Calculated properties

Within r2SCAN0, ZrSi3O8 [P2/m] is found to have a theoretical band gap of 4.05 eV. Within DFT-PBEsol, Al₄Ni₃ [C2/m] is found to have an energy of formation of -0.41 eV/atom. Within DFT-PBEsol, CuCrSeTe [P3m1] (uniaxial ε_[0001] = +1.6%, ε⊥ = 0) is found to have a density of states within about 0.2 eV of the Fermi level of 0.276 states/eV per atom, a mean Fermi velocity of 3.284 10⁵ m/s, a spin polarisation near the Fermi level of 69.58 %, a largest spin moment on one atom of 2.950 μB and an energy relative to the unstrained cell of 1.204 meV/atom. Within DFT-PBE, Rh₂WTi [P4/mmm] (biaxially strained by -0.8% in the (001) plane) is found to have a density of states within about 0.2 eV of the Fermi level of 0.891 states/eV per atom, a mean Fermi velocity of 3.964 10⁵ m/s, an energy relative to the unstrained cell of 2.337 meV/atom and a mean in-plane stress, positive in tension of -3.213 GPa. Ti3Se4Te2 [P-3m1] was studied in rev-vdW-DF2, where its density equals 5.709 g/cm³, its mean distance to the nearest neighbour equals 2.622 Å, its lattice constant a equals 3.591 Å, its lattice constant c equals 18.62 Å and its mean distance from the Ti site to its 6 nearest neighbours equals 2.623 Å. MoHfSe₃Te [P3m1] (biaxially strained by +1% in the (0001) plane) was studied in rev-vdW-DF2, where its strain normal to the (0001) plane equals -0.510 %. Within HSEsol, In₂O₃ [Fdd2] is found to have a theoretical band gap of 1.88 eV. As measured, In2O3 (cubic, Ia-3) has a band gap of 2.8 eV. SnSi3 [P3m1] (+3.6% uniaxial strain along [1-100], other dimensions held) was studied in GFN1-xTB (tight binding) (remark: without LO-TO splitting), where its top optical phonon equals 429 cm-1. ZnSnO₂ [P4/nmm] was studied in PBE+D3(BJ), where its lattice constant a equals 3.885 Å, its lattice constant c equals 7.865 Å, its density equals 6.046 g/cm³ and its mean distance to the nearest neighbour equals 2.079 Å. KHF₂ [I4/mcm] (uniaxial ε_[100] = +1.5%, ε⊥ = 0) was studied in DFT (LDA), where its mean distance to the nearest neighbour equals 1.522 Å, its shortest distance from F to its first shell of neighbours equals 1.145 Å and its longest distance from F to its first shell of neighbours equals 1.145 Å. Within optB88-vdW, NbWO₄ [Cmmm] (under an applied pressure of 4 GPa) is found to have a density of states within about 0.2 eV of the Fermi level of 0.514 states/eV per atom. MgSiP₂ [Pna2₁] was studied in PET-MAD-S 1.6 (machine-learned potential), where its volume equals 21.1 Å³/atom. When MgSiP2 (I-42d) is measured, the volume is 20.65 Å³/atom (diffraction). TaSiC₂ [Pm] (biaxially strained by +2% in the (001) plane) was studied in DFT (LDA), where its lattice constant a equals 5.768 Å, its lattice constant b equals 3.246 Å, its lattice constant c equals 12.93 Å, its density equals 7.994 g/cm³, its mean distance to the nearest neighbour equals 1.931 Å and its shortest distance from Si to its first shell of neighbours equals 1.859 Å. Within MACE-MPA-0 (machine-learned potential), PbZrBa₂O₆ [Fm3̄m] is found to have a shear modulus (Hill average) of 66.71 GPa, a Young's modulus (Hill average) of 170.9 GPa, an elastic constant C11 of 230.0 GPa, an elastic constant C12 of 79.69 GPa, an elastic constant C44 of 61.60 GPa and a Poisson's ratio (Hill average) of 0.281. Within DFT-r2SCAN, NbAlMg₄O₈ [I4̄] ([001]–[100] shear strain: +1.12%) is found to have a theoretical band gap of 4.11 eV. Within MACE-MPA-0 (machine-learned potential), Mo₃Hf₂N₅ [I4/mmm] (remark: without LO-TO splitting) is found to have a top optical phonon of 580 cm-1. Cu₃PAs [Cmme] was studied in DFT-HSE06, where its theoretical band gap equals 0.00 eV. Within PBE+D4, a sheet of Sb₂Te₃ is found to have an electron affinity of 4.24 eV. Within DFT-PBE, Sn₄Ag₆CdLi₅ [Fmm2] (uniaxial ε_[001] = -3%, ε⊥ = 0) is found to have a mean distance to the nearest neighbour of 2.886 Å, a shortest distance from Ag to its first shell of neighbours of 2.869 Å and a longest distance from Ag to its first shell of neighbours of 3.061 Å. Within HSE06@PBE, AlB7N8 [Cmm2] (-1.5% uniaxial strain along [100]) is found to have a theoretical smallest direct gap of 5.483 eV. Within DFT-PBEsol, TiBi₂ScO₆ [R3] (remark: doubtful: it includes the strain energy of another functional's geometry) is found to have an energy of formation of -2.28 eV/atom. Within DFT (LDA), Sc₂CdS₄ [Fd3̄m] is found to have an energy of formation of -1.75 eV/atom. rock-salt YN [Fm3̄m] was studied in SevenNet-l3i5 (machine-learned potential), where its bulk modulus equals 155 GPa. TiNb₃Se₈ [C2/m] was studied in SevenNet-l3i5 (machine-learned potential), where its shear modulus (Hill average) equals 38.73 GPa and its Young's modulus (Hill average) equals 96.94 GPa.